Q: What does PBE give for rhombohedral Cd7Se2Te5 (R3m, rhombohedral) (remark: doubtful: the gap is so narrow that the bands may be inverted)?
A: The hole effective mass (harmonic mean over directions) is 0.126 m₀.

Q: What does PBE give for tetragonal Sr2PbTi3O9 (P4/mmm, tetragonal) (at 8 GPa) (remark: doubtful)?
A: The hole effective mass (harmonic mean over directions) is 1.429 m₀.

Task: estimate the PBE result for hexagonal boron nitride (remark: doubtful).
Answer: hole effective mass (harmonic mean over directions) 0.950 m₀

Task: estimate the PBE+D3 result for InGa2AlO6 (Cm) (remark: doubtful).
Answer: hole effective mass (harmonic mean over directions) 4.950 m₀

Q: What does PBE give for CdMg4SSe4 (Imm2)?
A: The hole effective mass (harmonic mean over directions) is 0.491 m₀.

Q: What does GFN1-xTB (tight binding) give for 3R-tungsten disulphide (-3.6% biaxial strain in the (0001) plane) (remark: doubtful)?
A: The hole effective mass (harmonic mean over directions) is 0.801 m₀.
When WS2 (single-layer 2H, P63/mmc) is measured, the hole mass is 0.45 m_e (monolayer, doped, 85 K, ARPES).

Task: estimate the PBEsol result for Ga3Al4P2As5 (Cm) (-2% biaxial strain in the (010) plane).
Answer: hole effective mass (harmonic mean over directions) 0.233 m₀, E_strain 8.993 meV per atom and mean biaxial stress (tension positive) -3.239 GPa

Task: estimate the LDA result for trigonal Ba3Ga3Si2VO14 (P321, trigonal) (remark: doubtful).
Answer: hole effective mass (harmonic mean over directions) 2.750 m₀

Q: What does PBEsol give for hexagonal NaZnP (P63mc, hexagonal)?
A: The hole effective mass (harmonic mean over directions) is 0.208 m₀, the arithmetic mean of the Voigt and Reuss shear moduli is 17.97 GPa, the Young's modulus (Voigt–Reuss–Hill average) is 47.14 GPa, the elastic constant C11 is 129.6 GPa and the elastic constant C12 is 40.58 GPa.

Q: What does LDA+U give for SnO2 (P42/nmc) (remark: doubtful)?
A: The hole effective mass (harmonic mean over directions) is 1.069 m₀.

Q: What does PBEsol+U give for monoclinic ScCu2GaO4 (C2/m, monoclinic) (remark: doubtful)?
A: The hole effective mass (harmonic mean over directions) is 3.106 m₀.

Task: estimate the optB88-vdW result for tetragonal BaAl2HfO6 (P4/mmm, tetragonal).
Answer: hole effective mass (harmonic mean over directions) 2.045 m₀

Q: What does GLLB-SC give for monoclinic Al3B5N8 (Cm, monoclinic) (+1% uniaxial strain along [100]) (remark: doubtful)?
A: The hole effective mass (harmonic mean over directions) is 0.725 m₀.

Q: What does r²SCAN give for monoclinic ordered Ba0.5Ca0.5TiO3 (Pm, monoclinic)?
A: The hole effective mass (harmonic mean over directions) is 1.239 m₀.

Q: What does LDA give for tetragonal ordered Ba0.5Ca0.5F2 (P4/mmm, tetragonal) (remark: doubtful)?
A: The hole effective mass (harmonic mean over directions) is 2.342 m₀.

Q: What does LDA give for monoclinic ordered ZnGa0.5Al1.5O4 (Cm, monoclinic) (+2.4% biaxial strain in the (100) plane, other dimensions held) (remark: doubtful)?
A: The hole effective mass (harmonic mean over directions) is 1.600 m₀.

Task: estimate the PBEsol result for trigonal ordered CuGa0.5Al0.5O2 (P-3m1, trigonal) (-1% biaxial strain in the (0001) plane) (remark: doubtful).
Answer: hole effective mass (harmonic mean over directions) 4.133 m₀

Q: What does GFN1-xTB (tight binding) give for orthorhombic ordered Hf0.25Ti0.75O2 (Immm, orthorhombic) (+2.25% biaxial strain in the (001) plane)?
A: The hole effective mass (harmonic mean over directions) is 0.816 m₀, the E_strain is 10.59 meV per atom and the mean biaxial stress (tension positive) is 7.331 GPa.

Q: What does PBE give for tetragonal ordered Hf0.75Ti0.25O2 (I-42m, tetragonal)?
A: The hole effective mass (harmonic mean over directions) is 1.580 m₀.

Task: estimate the PBEsol result for tetragonal ordered CdSe0.8Te0.2 (I-4m2, tetragonal).
Answer: hole effective mass (harmonic mean over directions) 0.123 m₀

Task: estimate the PBE result for tetragonal tungsten triselenide (P-421m, tetragonal).
Answer: hole effective mass (harmonic mean over directions) 1.537 m₀

Q: What does PBEsol give for Sc2In3Al2N7 (R3m) (remark: doubtful)?
A: The hole effective mass (harmonic mean over directions) is 0.585 m₀.

Task: estimate the rev-vdW-DF2 result for monoclinic zirconium tetrabromide (P2/c, monoclinic) (+3% biaxial strain in the (001) plane) (remark: doubtful).
Answer: hole effective mass (harmonic mean over directions) 1.521 m₀

Task: estimate the rVV10 result for ScPbAsBr2 (P-6m2) (remark: doubtful).
Answer: hole effective mass (harmonic mean over directions) 0.984 m₀